Simulation summary

## Pd4PtTa2(100) surface in C2/m, film thickness 13.3 Å
r²SCAN results
work function: 4.5 eV

## Tl2YNaCl6(11-20) surface in R-3, film thickness 11.3 Å
rVV10 results
electron affinity: 3.4 eV

## scheelite-type scandium orthovanadate, bismuth atom occupying a scandium lattice site (Bi_{Sc}), 1 out of 8
GGA-PBEsol results
calculated widest gap near the Fermi level: 1.930 eV
calculated gap between filled and empty levels: 1.930 eV
observed: undoped ScVO4 (I41/amd): optical gap = 3.49 eV (77 K, lowest band of the luminescence excitation spectrum)

## PtMn2Ge in P4/mmm, zinc atom occupying a germanium lattice site (ZnGe), 1 out of 8
GGA-PBEsol results
substitution energy: 0.4 eV

## Bi3Ca9N2 in P-3m1
SCAN+rVV10 results
density of states within about 0.4 eV of the Fermi level: 0.340 states/eV per atom

## Co2Pt in I4/mmm, (110) surface, 3.7 Å film
HSE results
work function: 4.8 eV

## trigonal bismuth(III) fluoride(0001) surface, film thickness 7.2 Å
HSE results
electron affinity: 3.2 eV

## VNb3S6 in P6_322
PBEsol+DMFT results
largest lasting moment of a d shell in the paramagnet: 2.151 μB
largest instantaneous moment of a d shell: 2.512 μB

## AlCuNiNb(110) surface in F-43m, film thickness 6.3 Å
HSE results
remark: doubtful: it includes the strain energy of another functional's geometry
surface energy: 2.0 J/m²

## PdScMg2 in F-43m
GGA-PBEsol results
formation energy: -0.4 eV per atom

## ZnGaNO in Pmc21, (010) surface, 11.2 Å film
LDA results
ionization potential: 6.1 eV

## CaLa3Te4 in Cmmm, neutral Te vacancy (next to 1 Ca and 5 La), 32-atom cell, from the pure elements
r2SCAN+SOC results
remark: doubtful: it includes the strain energy of another functional's geometry
formation energy: 4.4 eV

## Ga6PAs4Sb in Cm, neutral arsenic antisite on the gallium site (AsGa) (site 6 of 6), pure-element reservoirs, 36-atom supercell
OFR2 results
remark: doubtful: it includes the strain energy of another functional's geometry
formation energy: 2.0 eV

## MgBaH4 in Cmcm, gallium atom occupying a magnesium lattice site (GaMg), 1 out of 8
r²SCAN results
substitution energy: 2.4 eV

## W2NaRb3O8 in P-3m1, hydrogen atom occupying an oxygen lattice site (HO) (2-fold site), 1 out of 16
r²SCAN results
substitution energy: 5.2 eV

## Ba2AuCu in R3m, (11-20) surface, 4.5 Å film
HSE results
density of states within about 0.2 eV of the Fermi level: 0.404 states/eV per atom